First-principles data

[DFT (PBEsol)] NbO in Pm-3m: mean atomic volume = 12.3 Å3/atom [lab value: volume 12.44 Å³/atom (diffraction)]
[r²SCAN+SOC] La2AsTe in R-3m: mean atomic volume = 32.0 Å3/atom
[PET-MAD-S 1.6 (machine-learned potential)] MgCd3Te4 in Pmm2: mean atomic volume = 34.8 Å3/atom
[HSEsol+SOC] CdPt3 in Cmmm: mean atomic volume = 15.5 Å3/atom
[DFT-LDA] Mg5SSeTe3 in R3m: mean atomic volume = 29.3 Å3/atom
[HSE06 hybrid DFT] BiO3Sc in Cc: mean atomic volume = 13.8 Å3/atom [lab value: BiO3Sc (C2): volume 13.73 Å³/atom (diffraction)]
[WC] CaSeSrTe in R3m: mean atomic volume = 30.6 Å3/atom
[r2SCAN meta-GGA] BaMgPF in P4/nmm: mean atomic volume = 22.2 Å3/atom